Task: estimate the GGA-PBEsol result for RuSn$_2$ (I4/mcm, No. 140).
Answer: average volume per atom 19 Å^3/atom
In experiments on RuSn2 (I4/mcm), the volume is 19.37 Å³/atom (diffraction).

Task: estimate the SevenNet-l3i5 (machine-learned potential) result for Ca4Pt4Si3Ge (R3).
Answer: average volume per atom 22 Å^3/atom

Q: What does PET-MAD-S 1.6 (machine-learned potential) give for ZrNiGa (P$\bar{6}$2m, No. 189)?
A: The average volume per atom is 16 Å^3/atom.

Q: What does LDA give for AlGaGe$_2$Se$_2$ (P2/m, No. 10)?
A: The average volume per atom is 23 Å^3/atom.

Q: What does GGA-PBEsol give for LiCaBi (Pnma, No. 62)?
A: The average volume per atom is 25 Å^3/atom.

Q: What does GGA-PBEsol give for LiCoO2 (P63/mmc)?
A: The average volume per atom is 8 Å^3/atom.
In the lab, LiCoO2 (R-3m) shows a volume of 8.06 Å³/atom (diffraction).

Task: estimate the PET-MAD-S 1.6 (machine-learned potential) result for HfZrPd$_2$Cu$_2$In$_2$ (P$\bar{4}$m2, No. 115).
Answer: average volume per atom 17 Å^3/atom

Task: estimate the r²SCAN result for Mg2ZnSi (Amm2).
Answer: average volume per atom 19 Å^3/atom

Task: estimate the HSE result for Cs$_2$Ga$_2$As$_2$O (C2/m, No. 12).
Answer: average volume per atom 27 Å^3/atom

Q: What does GGA-PBEsol give for Ti$_2$NiPtGe$_2$ (P$\bar{4}$m2, No. 115)?
A: The average volume per atom is 16 Å^3/atom.

Q: What does GGA-PBEsol give for B2 PdIn?
A: The average volume per atom is 17 Å^3/atom.

Task: estimate the GGA-PBEsol result for Li$_4$Pb$_2$SnGeS$_4$Se$_4$ (P2, No. 3).
Answer: average volume per atom 22 Å^3/atom